[HSE06] As₂B₃InSb₂ (Amm2), ε_biax = -1.5% in the (001) plane: lowest optical phonon frequency at Γ (imaginary shown as negative) = 20.81 1/cm
[r2SCAN+rVV10] PtSSe₃Ti (P3m1): V/N = 21 Å3/atom
[BLYP] GeN₂OSi (P2₁) (remark: doubtful: it includes the strain energy of another functional's geometry): mixing enthalpy with respect to Cmc21 Si₂N₂O and Cmc21 Ge₂N₂O = 5.046 meV/atom
[SevenNet-0+D3(BJ) (machine-learned potential)] F₆Li₂Si (P3̄1m): E_f = -3.1 eV atom⁻¹ [measured: F6Li2Si (P321): formation enthalpy -704.4 kcal/mol (298 K)]
[r2SCAN] At₄Cs₃Fr (Im3̄m): CBM effective mass = 0.24 m_e
[r2SCAN] Nb₃Pd₂ (I4/mmm), ε_biax = +3% in the (001) plane: V/N = 17 Å3/atom
[WC] Al₃NiRu₂ (P3̄m1), at 2.5 GPa: V/N = 13 Å3/atom
[LDA] ZnSiSe3 (R-3) (remark: doubtful: it relaxed to a cell whose proportions differ from the given one's by over 8%; without LO-TO splitting): maximum zone-center phonon frequency (no LO-TO splitting) = 420 1/cm
[MS2] γ-As₂Rh₂Sr, uniaxially strained by +1.2% along [001]: V/N = 20 Å3/atom
[PBEsol] ordered Mg₀.₂Zn₀.₈S (R3m): hole effective mass (harmonic mean over directions) = 0.439 m_e, G_VRH = 29.47 GPa, Young's modulus E in the Hill approximation = 78.03 GPa, second-order elastic constant C11 = 122.5 GPa, second-order elastic constant C12 = 52.94 GPa
[r2SCAN+rVV10] AsLa₂NbO₈ (I4̄m2): E_f = -3.0 eV atom⁻¹
[r2SCAN] BaI₆Pb₂ (R3̄m): calculated Eg^dir = 2.670 eV
[EAM (force field)] cubic Laves phase Co₂Ti: V/N = 13 Å3/atom [measured: volume 12.55 Å³/atom (diffraction)]
[HSE06] Ni₂Pd₇ (Fmmm): density of states N(E) averaged over approximately EF ± 0.4 eV = 0.392 states/eV per atom, spin polarization around the Fermi energy = -37.11 %, maximum atom-resolved spin moment = 1.432 μB
[r2SCAN] In₂S₃ (C2/m): calculated Eg^dir = 1.393 eV [measured: In2S3 (β, I41/amd): smallest direct gap 2.03 eV (300 K, optical)]
[HSE03] AsCaNZn (P4/nmm), constrained to the CaNiAsN lattice: density of states N(E) averaged over approximately EF ± 0.2 eV = 0.144 states/eV per atom
[r2SCAN] ordered In₀.₅Al₀.₅S (C2/c): lowest optical phonon frequency at Γ (imaginary shown as negative) = 33.52 1/cm
[PBEsol] MgK2ZnF6 (Fm-3m): polycrystalline Poisson's ratio ν (Hill average) = 0.273, longitudinal wave speed cL in a polycrystal = 6.001 km/s, transverse acoustic velocity vT in polycrystalline form = 3.353 km/s, Debye characteristic temperature from elastic data = 472.6 K
[DD-r2SCANH] Br₂CaClNa (Cmcm): calculated band gap = 7.2 eV
[SOGGA] ordered Cd₀.₅Hg₀.₅Se₀.₇₅Te₀.₂₅ (R3m): E_f = -0.3 eV atom⁻¹
[HSE06] ScZr3N (Pm-3m): E_f = -0.8 eV atom⁻¹
[r2SCAN+D3(BJ)-ATM+SOC] Al₂As₅B₂Sb (R3m): calculated band gap = 0.0 eV
[r2SCAN] Ca₂InRh₃ (R3̄m): calculated band gap = 0.0 eV
[HSE06] MnRh₄Ta₃ (I4/mmm) (remark: without LO-TO splitting): maximum zone-center phonon frequency (no LO-TO splitting) = 241 1/cm